Task: estimate the hybrid DFT (HSE06) result for MoFe2ScN (P4/mmm).
Answer: volume 13.3 Å³ per atom

Q: What does PET-OMat-S (machine-learned potential) give for scheelite-type silver perrhenate?
A: The volume is 14.9 Å³ per atom.
In the lab, it shows a volume of 14.18 Å³/atom (297 K, diffraction).

Q: What does DFT (PBEsol) give for titanium aluminum carbide (Ti$_2$AlC) (R$\bar{3}$m, No. 166) ((11$\bar{2}$0) biaxial strain, ε = -1.5%)?
A: The volume is 13.4 Å³ per atom.

Task: estimate the DFT (r2SCAN) result for ordered Mg$_{0.6}$Zn$_{0.4}$Se (I$\bar{4}$m2, No. 119).
Answer: volume 24.8 Å³ per atom

Task: estimate the PET-OMat-S (machine-learned potential) result for Mo$_4$IrPt$_3$ intermetallic (Amm2, No. 38).
Answer: volume 15.2 Å³ per atom

Task: estimate the DFT (PBEsol) result for titanium gallium silicide (TiGaSi) (Cmcm, No. 63) (at a pressure of 3 GPa).
Answer: volume 14.4 Å³ per atom

Q: What does DFT (r2SCAN) give for BaSrBiF (P4/nmm)?
A: The volume is 33.1 Å³ per atom.

Q: What does DFT (r2SCAN) give for InB3Sb2As2 (Amm2) (-3% biaxial strain in the (001) plane)?
A: The volume is 18.7 Å³ per atom.

Q: What does r2SCAN+D3(BJ)+SOC give for half-Heusler ZrIrSb?
A: The volume is 20.9 Å³ per atom.

Q: What does vdW-DF-cx give for hafnium silicide (Hf$_3$Si) (I4/mmm, No. 139)?
A: The volume is 19.2 Å³ per atom.

Task: estimate the DFT (PBEsol) result for vanadium molybdenum nitride (V$_3$MoN$_4$) (P$\bar{6}$m2, No. 187).
Answer: volume 8.7 Å³ per atom

Q: What does PET-OMAD-S (machine-learned potential) give for GaAl$_2$P$_2$As (P3m1, No. 156) (+1% [11$\bar{2}$0] uniaxial strain)?
A: The volume is 21.2 Å³ per atom.

Task: estimate the hybrid DFT (HSE06) result for titanium aluminum niobium oxide (TiAlNb$_2$O$_8$) (C222, No. 21).
Answer: volume 11.7 Å³ per atom

Task: estimate the DFT (PBEsol) result for ZnAg intermetallic (P4/nmm, No. 129).
Answer: volume 15.2 Å³ per atom
Experiment gives ZnAg (Pm-3m) a volume of 15.72 Å³/atom (diffraction).

Q: What does HSEsol give for AuCuAg intermetallic (P3m1, No. 156)?
A: The volume is 15.3 Å³ per atom.

Task: estimate the PET-MAD-S 1.6 (machine-learned potential) result for ScPb (Cmcm).
Answer: volume 25.3 Å³ per atom

Q: What does hybrid DFT (HSE06) give for Ta$_2$W$_2$Ru intermetallic (P$\bar{1}$, No. 2)?
A: The volume is 16.1 Å³ per atom.

Q: What does rev-vdW-DF2 give for lithium titanium nitride (Li$_2$TiN$_2$) (P$\bar{3}$m1, No. 164) (+1.2% [1$\bar{1}$00] uniaxial strain)?
A: The volume is 9.0 Å³ per atom.

Task: estimate the SCAN result for V$_6$IrNi intermetallic (Pm$\bar{3}$, No. 200).
Answer: volume 12.9 Å³ per atom

Q: What does DFT (r2SCAN) give for calcium tungsten sulfide (Ca$_2$WS$_5$) (C2, No. 5)?
A: The volume is 26.5 Å³ per atom.

Q: What does optB88-vdW give for CdSnGeZnO$_4$ (Pm, No. 6)?
A: The volume is 15.0 Å³ per atom.

Task: estimate the DFT (PBEsol) result for tantalum ruthenium vanadium nitride (Ta$_3$RuVN$_5$) (P3m1, No. 156).
Answer: volume 10.2 Å³ per atom

Q: What does DFT (PBEsol) give for Ac1 Na1 Pb2 S4 (I4/mmm)?
A: The volume is 25.9 Å³ per atom.

Task: estimate the DFT (r2SCAN) result for MgSnF6 (Fm-3m).
Answer: volume 15.2 Å³ per atom

Q: What does MS-B86bl give for ZrCuGeSi (P4/nmm, No. 129)?
A: The volume is 15.9 Å³ per atom.

Task: estimate the hybrid DFT (HSE06) result for VIr intermetallic (Cmcm, No. 63).
Answer: volume 13.5 Å³ per atom
Experiment gives VIr (P4/mmm) a volume of 13.79 Å³/atom (diffraction).

Task: estimate the DFT (r2SCAN) result for Ag$_2$Al$_2$SSe$_3$ (C2, No. 5).
Answer: volume 23.7 Å³ per atom

Task: estimate the PET-OMAD-S (machine-learned potential) result for Mg$_3$ZnS$_2$Se$_2$ (C2, No. 5).
Answer: volume 23.4 Å³ per atom

Task: estimate the r2SCAN+D3(BJ) result for CuGa$_3$P$_2$Te$_2$ (P$\bar{4}$m2, No. 115).
Answer: volume 23.3 Å³ per atom

Task: estimate the SevenNet-l3i5 (machine-learned potential) result for Ruddlesden-Popper Sr$_2$MnO$_4$ (remark: not the ground state).
Answer: volume 13.4 Å³ per atom
Measurements on Sr2MnO4 (I4/mmm) find a volume of 12.80 Å³/atom (diffraction).

Q: What does hybrid DFT (HSE06) give for strontium bismuth hafnium oxide (SrBi$_2$HfO$_6$) (R3, No. 146)?
A: The volume is 16.1 Å³ per atom.

Q: What does DFT (LDA) give for InGa3P2Sb2 (R3m)?
A: The volume is 25.0 Å³ per atom.